Fe<sub>2</sub>Pd<sub>7</sub> (P-62m) / DFT (r2SCAN) / net magnetization: 0.98 μB/atom
Ca<sub>3</sub>Cu<sub>3</sub>Ga<sub>6</sub>Sn<sub>2</sub>Si (C2) / DFT (r2SCAN) / volume: 19.6 Å³ per atom
NbOBr<sub>2</sub>I (C2) / MACE-MPA-0+D3(BJ) (machine-learned potential) / lowest optical phonon frequency at Γ (imaginary shown as negative): 37.24 cm^-1
Ca<sub>4</sub>GeTe<sub>2</sub>S<sub>3</sub> (C2) / r²SCAN0 / calculated bandgap energy: 3.41 eV
YGa3Al2N6 (C222) / PET-OMAD-S (machine-learned potential) (remark: without LO-TO splitting) / maximum zone-center phonon frequency (no LO-TO splitting): 695 cm^-1
LuTaSe<sub>4</sub> (P2/c), +5.4% shear strain between [001] and [010] / HSE12s / calculated lowest direct band-gap energy E<sub>dir</sub>: 1.302 eV
3R-Lu<sub>2</sub>CCl<sub>2</sub>, +2% uniaxial strain along [1-100], other dimensions held / rev-vdW-DF2 (remark: doubtful) / harmonic mean of the directional hole effective masses: 0.948 m_0
MgSn3O4 (P4mm), at 0.5 GPa / rev-vdW-DF2 / harmonic mean of the directional hole effective masses: 0.969 m_0
tungsten monophosphide (P6<sub>3</sub>/mmc) / AM05 / calculated bandgap energy: 0.00 eV; vs lab value: WP (Pnma): band gap 0 eV (a metal, no gap)
ordered Zr<sub>0.5</sub>Ti<sub>0.5</sub>Se<sub>2</sub> (P2/m), -3% biaxial strain in the (001) plane, other dimensions held / mBEEF / electronic DOS in a window of about ±0.2 eV centered on the Fermi energy: 0.111 states/eV per atom
Pb<sub>4</sub>MnSe<sub>2</sub>Te<sub>3</sub> (I4mm), +2.4% biaxial strain in the (001) plane / DFT-PBEsol (remark: not the ground state) / maximum local spin moment: 4.389 μB / E<sub>strain</sub>: 12.10 meV atom⁻¹ / average in-plane stress (σ<sub>xx</sub> + σ<sub>yy</sub>)/2 (tensile > 0): 2.574 GPa
InGaAl3Sb5 (R3m), R3m order with 21% unlike pairs / PET-MAD-S 1.6 (machine-learned potential) / volume: 30.5 Å³ per atom
MgY<sub>2</sub>GaO (P4/mmm) / hybrid DFT (HSE06) (remark: doubtful: it includes the strain energy of another functional's geometry) / ΔE<sub>f</sub>: -1.40 eV/atom
Hf<sub>3</sub>Ru<sub>4</sub>Al (R-3m) / LAK / electronic DOS in a window of about ±0.2 eV centered on the Fermi energy: 0.412 states/eV per atom
MgV2O4 (I41/amd) / hybrid DFT (HSE06) (remark: doubtful: differences from other cells or methods may come from unequal k-meshes, smearings or other settings) / maximum local spin moment: 1.490 μB; vs lab value: ordered moment 0.7 μB (for V, neutron diffraction)
BaCa2Cu2Ga2 (R-3m) / vdW-DF (remark: doubtful: it relaxed to a cell whose proportions differ from the given one's by over 8%) / electronic DOS in a window of about ±0.2 eV centered on the Fermi energy: 0.793 states/eV per atom
oxygen (I4/mmm) / r²SCAN+D3(BJ) / unit-cell edge length a: 2.348 angstrom / c: 7.492 angstrom / theoretical density: 2.572 g/cc; vs lab value: O2 (solid): density 1.33 g/cm³ (55 K, from structural data)
Zr<sub>4</sub>FeNiSb<sub>2</sub> (Pm) / MACE-MPA-0 (machine-learned potential) / bulk modulus B: 111 GPa
ordered Cd<sub>0.625</sub>Hg<sub>0.375</sub>S (P3m1), P3m1 order with 38% unlike pairs / hybrid DFT (HSE06) / calculated lowest direct band-gap energy E<sub>dir</sub>: 1.136 eV / median of the optical transition energies: 5.781 eV
CdSc<sub>2</sub>S<sub>4</sub> (R-3m) / r²SCAN+D3(BJ) / volume: 21.0 Å³ per atom
HfZrTiRuN<sub>4</sub> (P2/m), +3% biaxial strain in the (001) plane / PET-OMAD-S (machine-learned potential) / E<sub>strain</sub>: 21.65 meV atom⁻¹ / average in-plane stress (σ<sub>xx</sub> + σ<sub>yy</sub>)/2 (tensile > 0): 9.879 GPa
Mn<sub>2</sub>Co<sub>2</sub>Al<sub>7</sub> (C2/m) / PET-OMat-S (machine-learned potential) / volume: 13.5 Å³ per atom
Pt<sub>2</sub>RuAl<sub>4</sub> (R3m) / DFT (r2SCAN) (remark: doubtful: the average over energy may be far from the value at the Fermi level itself, and can even change the other way) / electronic DOS in a window of about ±0.2 eV centered on the Fermi energy: 0.531 states/eV per atom
Ta6V2Pd (Immm), +1% uniaxial strain along [010] / vdW-DF-C09 / calculated bandgap energy: 0.00 eV